At the r²SCAN+D3(BJ)-ATM+SOC level, δ-HfN (-1% biaxial strain in the (111) plane) shows a volume of 11.4 Å³ per atom. In experiments on unstrained HfN (Fm-3m), the volume is 11.53 Å³/atom (diffraction).
At the LDA level, Al2InScN4 in R-3m, #166 (-2.4% biaxial strain in the (0001) plane) shows a volume of 9.5 Å³ per atom.
According to HSE03, FeSi in Pm-3m (remark: doubtful: the average over energy may be far from the value at the Fermi level itself, and can even change the other way) has a mean density of states in a window of roughly ±0.2 eV centred on E_F of 0.051 states/eV per atom.
At the HISS level, tetragonal InAgS2 (+2% uniaxial strain along [100], other dimensions held) shows a theoretical minimum vertical band gap of 2.074 eV, an E_strained − E_unstrained of 2.258 meV/atom and a uniaxial stress σ (positive in tension) of 1.446 GPa. In the lab, unstrained InAgS2 (chalcopyrite, I-42d) shows a band gap of 1.87 eV (300 K).